Calculated properties

r2SCAN run on B2 TiAu in Pm-3m, #221 finished: volume = 17.3 Å³ per atom; vs measured: volume 17.23 Å³/atom (diffraction)
SevenNet-l3i5 (machine-learned potential) run on MgZn2O3 in Cc finished: volume = 12.3 Å³ per atom
PBEsol run on orthorhombic intermetallic MnCoNi2 in Pmmm, #47 finished: volume = 10.7 Å³ per atom
PET-OMat-S (machine-learned potential) run on trigonal strontium cadmium arsenide (SrCd2As2) in P-3m1, #164 finished: volume = 26.5 Å³ per atom
PBE run on trigonal scandium indium nitride (ScInN2) in P3m1, #156, +1.2% (0001) biaxial strain finished: volume = 15.4 Å³ per atom
EAM (force field) run on orthorhombic intermetallic FeCo7 in Fmmm, #69 finished: volume = 11.2 Å³ per atom
PBE+D3(BJ) run on zinc-blende AlP finished: volume = 20.3 Å³ per atom
PET-MAD-S 1.6 (machine-learned potential) run on ZrMoCN in P3m1, +3% uniaxial strain along [0001] finished: volume = 11.8 Å³ per atom
LDA run on tetragonal rubidium gallium copper nitride (RbGaCuN2) in P-4m2, #115 finished: volume = 16.5 Å³ per atom
PBEsol run on Al5InGa2Sb2As6 in Pm, -2% uniaxial strain along [010] finished: volume = 24.7 Å³ per atom
GFN1-xTB (tight binding) run on monoclinic Ni8GeSi7 in Pm, #6, uniaxial [100] strain of +4.5% (remark: doubtful: it relaxed to a cell whose proportions differ from the given one's by over 8%) finished: volume = 13.9 Å³ per atom
PET-OMat-S (machine-learned potential) run on orthorhombic magnesium cadmium zinc oxide (Mg2CdZn3O6) in Pmmm, #47, +0.8% (001) biaxial strain finished: volume = 10.8 Å³ per atom
PET-OMAD-S (machine-learned potential) run on Zr2WMoN4 in Cm, -1% biaxial strain in the (001) plane finished: volume = 10.8 Å³ per atom
PBEsol run on monoclinic In2Ga4P5As in Cm, #8, uniaxial [100] strain of -1.2% finished: volume = 22.0 Å³ per atom
MACE-MPA-0 (machine-learned potential) run on CoCuAl in I4mm finished: volume = 11.8 Å³ per atom
MACE-MPA-0 (machine-learned potential) run on cubic intermetallic MoTl6 in Fm-3m, #225 finished: volume = 28.2 Å³ per atom